SbTe2 (space group C2/m) by PET-OMAD-S+D3(BJ) (machine-learned potential) → volume 29.4 Å³ per atom
trigonal In3TeSeS (space group P3m1, no. 156) by TM → volume 25.2 Å³ per atom
rhombohedral Y3ScO6 (space group R-3, no. 148), +1% uniaxial strain along [11-20] by DFT (r2SCAN) → volume 14.2 Å³ per atom
orthorhombic La3SbTe2 (space group Immm, no. 71) by DFT (r2SCAN) → volume 34.6 Å³ per atom
Sr2CaWO6 (space group C2/m) by hybrid DFT (HSE06) → volume 13.9 Å³ per atom [experimental value: Sr2CaWO6 (P21/c): volume 13.84 Å³/atom (293 K, diffraction)]
cubic TiMnRhSn (space group F-43m, no. 216) by DFT (r2SCAN) → volume 14.7 Å³ per atom
hexagonal SrMgGa4 (space group P-6m2, no. 187) by DFT (PBEsol) → volume 20.6 Å³ per atom
rhombohedral NbBSe (space group R-3m, no. 166), -0.75% uniaxial strain along [1-100] by rVV10 → volume 15.4 Å³ per atom
trigonal AlBN2 (space group P3m1, no. 156), at 2.5 GPa by TPSS → volume 8.2 Å³ per atom
monoclinic Co2Ir2Ni (space group Cm, no. 8) by hybrid DFT (HSE06) → volume 12.8 Å³ per atom
tetragonal Ti2Ru3Al (space group P4/mmm, no. 123) by SevenNet-l3i5 (machine-learned potential) → volume 14.3 Å³ per atom
hexagonal HfMnGe (space group P-62m, no. 189) by DFT (PBEsol) → volume 15.5 Å³ per atom
orthorhombic TaC (tantalum carbide) (space group Cmcm, no. 63) by PET-OMAD-S (machine-learned potential) → volume 11.8 Å³ per atom [experimental value: TaC (Fm-3m): volume 11.04 Å³/atom (diffraction)]
rhombohedral HfNbP2 (space group R3m, no. 160) by optB88-vdW → volume 17.3 Å³ per atom
tetragonal AlInO2 (space group I4mm, no. 107), +1% uniaxial strain along [110] by DFT (r2SCAN) → volume 15.1 Å³ per atom
Hg5Se2Te3 (space group R3m), +1.5% uniaxial strain along [1-100] by SevenNet-l3i5 (machine-learned potential) → volume 34.6 Å³ per atom
monoclinic ScInTe3 (space group P21/m, no. 11) by DFT (PBEsol) → volume 32.6 Å³ per atom
CsNbCl6 (space group R-3), at 8 GPa by DFT (r2SCAN) → volume 22.8 Å³ per atom
TiAu2Zn (space group Fm-3m) by DFT (r2SCAN) → volume 16.2 Å³ per atom
orthorhombic In2Ga2PAs3 (space group Fmm2, no. 42) by MACE-MPA-0 (machine-learned potential) → volume 25.9 Å³ per atom
rhombohedral BaSnF6 (barium hexafluorostannate) (space group R-3, no. 148) by r²SCAN+SOC → volume 14.6 Å³ per atom
rhombohedral RhAl4 (space group R-3m, no. 166) by DFT (r2SCAN) → volume 15.3 Å³ per atom
Mo4C3 (space group Cmmm) by PET-MAD-S 1.6 (machine-learned potential) → volume 11.1 Å³ per atom
1T-hafnium disulfide (space group P-3m1, no. 164) by r²SCAN+D3(BJ) → volume 22.2 Å³ per atom